DFT results

MoVS$_{4}$ in No. 187, -2.4% equibiaxial strain in (0001) by optB88-vdW => N(E) within ~0.2 eV of E$_{F}$ 0.377 states/eV per atom, spin polarisation near the Fermi level -20.44 %, maximum local spin moment 0.538 μB
Ti$_{2}$Nb$_{3}$Mo$_{3}$ in No. 25, +2.4% equibiaxial strain in (010) by r²SCAN => N(E) within ~0.2 eV of E$_{F}$ 1.246 states/eV per atom, strain energy E$_{s}$ 11.06 meV atom⁻¹, direction-averaged in-plane stress σ$_{ip}$ (positive for tension) 3.902 GPa
Pb$_{2}$Si$_{3}$C$_{3}$Sn$_{2}$ in No. 156 by r²SCAN => N(E) within ~0.2 eV of E$_{F}$ 0.340 states/eV per atom
LiBiSe$_{3}$ in No. 167 by r2SCAN+D4 => N(E) within ~0.2 eV of E$_{F}$ 0.483 states/eV per atom
Ti2Ga in P63/mmc, at 7.5 GPa by PBE => N(E) within ~0.2 eV of E$_{F}$ 1.046 states/eV per atom
NiSe in P42/mmc, +1.5% uniaxial strain along [001] by r²SCAN (remark: doubtful: the average over energy may be far from the value at the Fermi level itself, and can even change the other way) => N(E) within ~0.2 eV of E$_{F}$ 0.557 states/eV per atom
Au in Fm-3m by LDA => N(E) within ~0.2 eV of E$_{F}$ 0.286 states/eV per atom, Fermi velocity averaged over the Fermi surface 13.31 10⁵ m/s
Ta3Mo5 in Pmmm, -1.5% biaxial strain in the (010) plane by r²SCAN => N(E) within ~0.2 eV of E$_{F}$ 0.522 states/eV per atom, strain energy E$_{s}$ 9.011 meV atom⁻¹, direction-averaged in-plane stress σ$_{ip}$ (positive for tension) -5.751 GPa
WMoN$_{2}$ in No. 25, [100] axis strained uniaxially by -1% by LDA (remark: doubtful: the average over energy may be far from the value at the Fermi level itself, and can even change the other way) => N(E) within ~0.2 eV of E$_{F}$ 0.515 states/eV per atom
MoN in I4/mmm by SCAN (remark: doubtful: the k-mesh, or the interpolation on it, may be too coarse) => N(E) within ~0.2 eV of E$_{F}$ 0.444 states/eV per atom
Zr$_{5}$C$_{2}$N$_{3}$ in No. 12, [100] axis strained uniaxially by +1.5% by r²SCAN => N(E) within ~0.2 eV of E$_{F}$ 0.270 states/eV per atom, strain energy E$_{s}$ 3.535 meV atom⁻¹, tension-positive uniaxial stress 6.134 GPa
Ga$_{2}$AsBi in No. 160, in the unit cell of Ga$_{2}$AsSb by PBEsol => N(E) within ~0.2 eV of E$_{F}$ 0.098 states/eV per atom
Co$_{2}$SiGe in No. 26 by PBEsol => N(E) within ~0.2 eV of E$_{F}$ 0.739 states/eV per atom
PbGa in No. 119 by PBE => N(E) within ~0.2 eV of E$_{F}$ 0.602 states/eV per atom, Fermi velocity averaged over the Fermi surface 10.14 10⁵ m/s
PdFePt$_{3}$Ni$_{3}$ in No. 115 by PBE => N(E) within ~0.2 eV of E$_{F}$ 0.951 states/eV per atom, spin polarisation near the Fermi level -44.32 %, maximum local spin moment 3.098 μB
TiNbAlC in No. 187, [0001] axis strained uniaxially by +3% by r²SCAN => N(E) within ~0.2 eV of E$_{F}$ 0.332 states/eV per atom
Ge$_{2}$SiC in No. 115, +1% equibiaxial strain in (001) by PBE => N(E) within ~0.2 eV of E$_{F}$ 0.064 states/eV per atom, strain energy E$_{s}$ 1.937 meV atom⁻¹, direction-averaged in-plane stress σ$_{ip}$ (positive for tension) 1.857 GPa
CaCu5-type LaCo$_{5}$ by LDA => N(E) within ~0.2 eV of E$_{F}$ 1.766 states/eV per atom, spin polarisation near the Fermi level -76.58 %, maximum local spin moment 1.458 μB; vs measured: ordered moment 1.6 μB (for Co, 293 K, time-of-flight neutron powder diffraction)
MgCdTe$_{2}$ in No. 123, uniaxial strain ∥ [001]: -1.5%, transverse dimensions constant by revPBE => N(E) within ~0.2 eV of E$_{F}$ 0.216 states/eV per atom, Fermi velocity averaged over the Fermi surface 4.483 10⁵ m/s
SiC in P-6m2 by PBE => N(E) within ~0.2 eV of E$_{F}$ 0.281 states/eV per atom, Fermi velocity averaged over the Fermi surface 10.80 10⁵ m/s, energy per atom referenced to the R3m structure 1307 meV atom⁻¹
Cr$_{4}$GaAlC$_{2}$ in No. 187, -0.5% equibiaxial strain in (0001) by PBE => N(E) within ~0.2 eV of E$_{F}$ 0.831 states/eV per atom, strain energy E$_{s}$ 0.598 meV atom⁻¹, direction-averaged in-plane stress σ$_{ip}$ (positive for tension) -1.831 GPa
RuTi in No. 221, in the unit cell of RuAl by PBE => N(E) within ~0.2 eV of E$_{F}$ 0.252 states/eV per atom, Fermi velocity averaged over the Fermi surface 7.613 10⁵ m/s
YRu$_{3}$Si$_{2}$ in No. 191, ε$_{biax}$ = -1.5% in the (11$\bar{2}$0) plane, all other strains zero by revTPSS => N(E) within ~0.2 eV of E$_{F}$ 0.853 states/eV per atom
tantalum(IV) sulfide in No. 166 by LDA => N(E) within ~0.2 eV of E$_{F}$ 0.466 states/eV per atom, Fermi velocity averaged over the Fermi surface 5.520 10⁵ m/s
hcp Ag in P63/mmc, +0.75% biaxial strain in the (11-20) plane by PBEsol => N(E) within ~0.2 eV of E$_{F}$ 0.292 states/eV per atom, Fermi velocity averaged over the Fermi surface 12.87 10⁵ m/s, strain energy E$_{s}$ 0.706 meV atom⁻¹, direction-averaged in-plane stress σ$_{ip}$ (positive for tension) 1.050 GPa
VPt$_{2}$Se$_{6}$ in No. 12 by r2SCAN+rVV10 => N(E) within ~0.2 eV of E$_{F}$ 0.365 states/eV per atom, spin polarisation near the Fermi level 45.86 %, maximum local spin moment 1.693 μB
LaAu$_{2}$ in No. 191 by LDA => N(E) within ~0.2 eV of E$_{F}$ 0.828 states/eV per atom, Fermi velocity averaged over the Fermi surface 4.523 10⁵ m/s
TiCu in No. 166 by r²SCAN => N(E) within ~0.2 eV of E$_{F}$ 1.056 states/eV per atom, Fermi velocity averaged over the Fermi surface 3.638 10⁵ m/s
NbMo in No. 65 by LDA => N(E) within ~0.2 eV of E$_{F}$ 0.588 states/eV per atom, Fermi velocity averaged over the Fermi surface 8.177 10⁵ m/s
antiperovskite Sc$_{3}$InN in No. 221 by LDA => N(E) within ~0.2 eV of E$_{F}$ 0.437 states/eV per atom, G$_{VRH}$ 94.52 GPa, aggregate Young's modulus Y (VRH) 226.2 GPa, elastic stiffness coefficient c$_{11}$ 255.2 GPa, elastic stiffness coefficient c$_{12}$ 58.83 GPa, elastic stiffness coefficient c$_{44}$ 92.15 GPa
Ru$_{2}$FeSn in No. 225 by r²SCAN => N(E) within ~0.2 eV of E$_{F}$ 0.448 states/eV per atom, Fermi velocity averaged over the Fermi surface 4.648 10⁵ m/s, spin polarisation near the Fermi level 21.11 %, maximum local spin moment 3.293 μB; vs measured: ordered moment 3.16 μB (for Fe, 15 K, neutron powder diffraction)
PbSe in P63/mmc by rVV10 => N(E) within ~0.2 eV of E$_{F}$ 0.031 states/eV per atom, relative energy (rocksalt phase = 0) 55.81 meV atom⁻¹